Calculated properties

Q: What does PET-OMat-S (machine-learned potential) give for Al3NiCo2 in Cmmm?
A: The volume per atom is 11.8 Å³/atom.

Q: What does PET-OMat-S+D3(BJ) (machine-learned potential) give for ZnMgSi2N4 in I-4?
A: The volume per atom is 10.4 Å³/atom.

Q: What does EAM (force field) give for AgPdZr4 in P4/mmm?
A: The volume per atom is 21.2 Å³/atom.

Q: What does r2SCAN meta-GGA give for Al5CuNi2Ti2 in P4/mbm?
A: The volume per atom is 14.2 Å³/atom.

Q: What does r2SCAN meta-GGA give for Sn2CoFeCu in Pmma (remark: doubtful)?
A: The volume per atom is 15.9 Å³/atom.

Task: estimate the DFT (PBEsol) result for Fe2P2O7 in C2/m.
Answer: volume per atom 10.9 Å³/atom
As measured, Fe2P2O7 (P21/c) has a volume of 10.37 Å³/atom (296 K, diffraction).

Q: What does DFT (PBEsol) give for Rb2NaBi in Cmcm?
A: The volume per atom is 42.4 Å³/atom.

Task: estimate the HSE06 hybrid DFT result for Cu2BaTe2 in Pnma.
Answer: volume per atom 26.3 Å³/atom

Task: estimate the HSE06 hybrid DFT result for TlLa2NaS4 in P2/m.
Answer: volume per atom 27.9 Å³/atom

Q: What does PET-OMAD-S (machine-learned potential) give for InPd2Mg in P4/mmm?
A: The volume per atom is 16.3 Å³/atom.

Task: estimate the DFT (PBEsol) result for Zn5Ir4 in I4/mmm.
Answer: volume per atom 13.6 Å³/atom

Task: estimate the DFT (PBEsol) result for Sn3Ni2 in P63/mmc.
Answer: volume per atom 18.4 Å³/atom

Q: What does HSE06 hybrid DFT give for TaNb3Ir5 in Imm2?
A: The volume per atom is 15.7 Å³/atom.

Q: What does DFT (PBEsol) give for half-Heusler RhZrSb?
A: The volume per atom is 20.4 Å³/atom.

Q: What does r2SCAN meta-GGA give for Ag3IrY4 in P4/mmm?
A: The volume per atom is 22.8 Å³/atom.

Q: What does DFT (PBEsol) give for Ti2NbHfC4 in Cm?
A: The volume per atom is 10.8 Å³/atom.

Q: What does rigid-ion Morse (force field) give for Al4Ca3SrO10 in P1?
A: The volume per atom is 11.6 Å³/atom.

Task: estimate the DFT (PBEsol) result for MoW2Ta3 in P4/mmm.
Answer: volume per atom 16.4 Å³/atom

Task: estimate the DFT (PBEsol) result for SnIn5Au3 in Imm2.
Answer: volume per atom 23.6 Å³/atom

Q: What does r2SCAN meta-GGA give for Sr2TeSeV4O16 in C2/m?
A: The volume per atom is 15.1 Å³/atom.

Task: estimate the HSE06 hybrid DFT result for BiLaO2Se in P21/m.
Answer: volume per atom 21.1 Å³/atom

Q: What does r2SCAN meta-GGA give for Ta3Ru in Fm-3m?
A: The volume per atom is 16.6 Å³/atom.

Q: What does mBEEF give for IrZrGe in Pnma?
A: The volume per atom is 16.4 Å³/atom.

Task: estimate the r2SCAN meta-GGA result for Sn3GaIn2Ag2 in C222.
Answer: volume per atom 23.3 Å³/atom

Q: What does r2SCAN meta-GGA give for Mg7PbS4Se2Te2 in I4mm?
A: The volume per atom is 21.8 Å³/atom.

Q: What does PET-OMat-S (machine-learned potential) give for BiLa4As2Te in P-1?
A: The volume per atom is 32.5 Å³/atom.

Q: What does HSEsol give for Au5Ru4 in I4/mmm?
A: The volume per atom is 15.2 Å³/atom.

Q: What does DFT (PBEsol) give for LaScAl2 in P4/mmm?
A: The volume per atom is 22.5 Å³/atom.

Q: What does DFT (PBEsol) give for Hf2O in Pnnm?
A: The volume per atom is 14.9 Å³/atom.

Task: estimate the r2SCAN meta-GGA result for C40 VSi2 in P6222.
Answer: volume per atom 12.5 Å³/atom
Measurements on it find a volume of 12.82 Å³/atom (diffraction).

Task: estimate the rVV10 result for LaGeI in P-3m1.
Answer: volume per atom 33.3 Å³/atom

Q: What does HSE06 hybrid DFT give for CdMg4Te5 in R3m?
A: The volume per atom is 34.0 Å³/atom.